Within BEEF-vdW, Ga7AlSe5S3 (P3m1, No. 156) (+2.25% shear, axes [1-100] and [11-20]) is found to have a calculated smallest valence-to-conduction band gap at the same k-point of 1.421 eV.
Within r2SCAN, zinc-blende CdTe (F-43m) (+3% shear strain between [001] and [110]) is found to have a calculated smallest valence-to-conduction band gap at the same k-point of 1.075 eV. Measurements on CdTe (F-43m) find a band gap of 1.4 eV (p-type electrode).
Li6UO6 (R-3) was studied in HSE06, where its calculated smallest valence-to-conduction band gap at the same k-point equals 4.163 eV.
Within HSE06, Al3GaO4 (C2) (-2% biaxial strain in the (001) plane) is found to have a calculated smallest valence-to-conduction band gap at the same k-point of 3.545 eV, a median optical excitation energy of 8.772 eV, an elastic strain energy of 11.32 meV per atom and an average in-plane normal stress (+ tensile, − compressive) of -6.991 GPa.
BaScGeF (P4/nmm, No. 129) was studied in WC, where its calculated smallest valence-to-conduction band gap at the same k-point equals 0.579 eV.
C4H6N2Te2Ge (Pmmn, No. 59) (P = 1 GPa) was studied in HSE06+D3(BJ), where its calculated smallest valence-to-conduction band gap at the same k-point equals 3.207 eV.
Within evGW0@r²SCAN, InBN2 (P3m1, No. 156) (with the lattice vectors of GaBN2) is found to have a calculated smallest valence-to-conduction band gap at the same k-point of 2.897 eV.
AsS (arsenic monosulfide) (P-3m1, No. 164) was studied in HSE06, where its calculated smallest valence-to-conduction band gap at the same k-point equals 0.356 eV.
Within HSE03, SrZn2F6 (C2/m, No. 12) is found to have a calculated smallest valence-to-conduction band gap at the same k-point of 6.886 eV.
SrW2Se6 (C2/m, No. 12) was studied in HSE06, where its calculated smallest valence-to-conduction band gap at the same k-point equals 0.986 eV and its median optical excitation energy equals 3.025 eV.
Within GFN1-xTB (tight binding), SnGe3Si6 (Imm2, No. 44) (+0.75% shear, axes [001] and [010]) (remark: doubtful: the gap is so narrow that the bands may be crossed or inverted) is found to have a calculated smallest valence-to-conduction band gap at the same k-point of 0.133 eV.
Within HSE06, Ga4AlP2As3 (Imm2, No. 44) is found to have a calculated smallest valence-to-conduction band gap at the same k-point of 2.041 eV.
ZrSn4S4Se6 (P3m1, No. 156) was studied in HSE12, where its calculated smallest valence-to-conduction band gap at the same k-point equals 1.858 eV and its median optical excitation energy equals 5.686 eV.
CaH2Se2 (P-3m1, No. 164) (with the lattice vectors of CaH2S2) was studied in LDA, where its calculated smallest valence-to-conduction band gap at the same k-point equals 2.714 eV.
Within PBEsol, Pb2Zn2S3Te (Amm2, No. 38) (with the lattice vectors of Pb2Cd2S3Te) is found to have a calculated smallest valence-to-conduction band gap at the same k-point of 1.196 eV.
Within r2SCAN, M'-YTaO4 (P2/c) (+2.4% shear strain between [010] and [001]) is found to have a calculated smallest valence-to-conduction band gap at the same k-point of 4.939 eV. In the lab, unstrained YTaO4 (C2/c) shows an optical gap of 5.0 eV (single crystal, absorption edge from Tauc plots of polarized transmittance).
Within HSE12s, Li3AgLu4Se8 (P-3m1, No. 164) is found to have a calculated smallest valence-to-conduction band gap at the same k-point of 2.095 eV.
Ga2TeS (R3m, No. 160) (-1% uniaxial deformation along [1-100]) was studied in evGW0@r²SCAN, where its calculated smallest valence-to-conduction band gap at the same k-point equals 1.774 eV.
Cu4CdHgCl8 (Amm2, No. 38) was studied in PBEsol, where its calculated smallest valence-to-conduction band gap at the same k-point equals 0.192 eV.
NbOCl2 (niobium oxide dichloride) (C2/m, No. 12) was studied in r2SCAN, where its calculated smallest valence-to-conduction band gap at the same k-point equals 1.053 eV.
Within r²SCANh, Rb2MgCdF6 (Fm-3m) (+1% biaxial strain in the (001) plane) is found to have a calculated smallest valence-to-conduction band gap at the same k-point of 6.857 eV.
Within PBEsol, a 2D slab of In3Ga3Se4Te2 is found to have a calculated smallest valence-to-conduction band gap at the same k-point of 1.230 eV.
Zr3TiO8 (Pmm2) was studied in HSE06, where its calculated smallest valence-to-conduction band gap at the same k-point equals 4.397 eV.
C2H6Cl5SeTa (Cmc21, No. 36) (+2% biaxial strain parallel to (001)) was studied in HSE06+D3, where its calculated smallest valence-to-conduction band gap at the same k-point equals 3.350 eV.
wurtzite cadmium sulphide (-0.5% uniaxial deformation along [1-100]) was studied in PBEsol+SOC, where its calculated smallest valence-to-conduction band gap at the same k-point equals 0.980 eV. Experiment gives unstrained CdS (greenockite, P63mc) a band gap of 2.4 eV.
chalcopyrite silver indium selenide (+2.4% strain along the [001] axis, no transverse cell relaxation) was studied in GW (G0W0@HSE06), where its calculated smallest valence-to-conduction band gap at the same k-point equals 0.975 eV and its median optical excitation energy equals 5.015 eV. As measured, unstrained AgInSe2 (I-42d) has a band gap of 1.2 eV (powder, optical band gap).
SiO2 (Fd-3m) (+1.5% uniaxial strain along [111]) was studied in LDA, where its calculated smallest valence-to-conduction band gap at the same k-point equals 5.243 eV. As measured, unstrained SiO2 (P42/mnm) has an optical gap of 8.75 eV (single crystal, 290 K, optical absorption threshold).
C4Br4S3 (P-1, No. 2) (-0.75% biaxial strain parallel to (010)) was studied in rVV10, where its calculated smallest valence-to-conduction band gap at the same k-point equals 1.079 eV.
Within AM05, Ba4HgPb2 (R-3m, No. 166) is found to have a calculated smallest valence-to-conduction band gap at the same k-point of 0.421 eV.
La3TiO4Cl5 (Pnma, No. 62) was studied in HSE06, where its calculated smallest valence-to-conduction band gap at the same k-point equals 5.151 eV and its hole eff. mass (directional harmonic avg.) equals 0.935 m_e.
Within HSE06, RbScGaF7 (Amm2, No. 38) (-2.4% uniaxial deformation along [001]) is found to have a calculated smallest valence-to-conduction band gap at the same k-point of 7.314 eV, an elastic strain energy of 2.732 meV per atom and a uniaxial stress (+ tensile, − compressive) of -2.183 GPa.
Within GW (G0W0@r²SCAN), AgLi2InF6 (R3) (on the lattice of NaLi2InF6) is found to have a calculated smallest valence-to-conduction band gap at the same k-point of 5.566 eV.